First-principles data

compound; symmetry; system; method; result; lab value
ZrPdPb2; #129; -; PET-MAD-S 1.6 (machine-learned potential); single-crystal elastic constant C44 22.80 GPa; -
Rb3Sb2Cl9; #150; -; PBEsol; "min. optical phonon freq. at Γ (imag. as negative) -30.98 cm^-1; one-third of the trace of the high-frequency dielectric tensor 3.577; long-wavelength refractive index n∞ averaged over polarisation directions 1.891; birefringence (ne − no) -0.008"; -
SmRuSi; P4/nmm; -; PBE; atomic volume 20.5 A^3/atom; volume = 19.50 Å³/atom (diffraction)
Fe2ZrSi2; #139; -; PBE; atomic volume 13.9 A^3/atom; -
potassium bromide (KBr); #225; on the lattice of KCl; PBE; theoretical min. direct gap 4.724 eV; unstrained KBr (rock salt, Fm-3m): band gap = 7.4 eV (mostly low-temperature values)
SnSi5C6; C2; -; GFN1-xTB (tight binding); theoretical band-gap energy 1.97 eV; -
Zn2PBr; #187; -; PBEsol; atomic volume 21.5 A^3/atom; -
YPd2Si2; #139; -; PET-MAD-S 1.6 (machine-learned potential); atomic volume 16.9 A^3/atom; -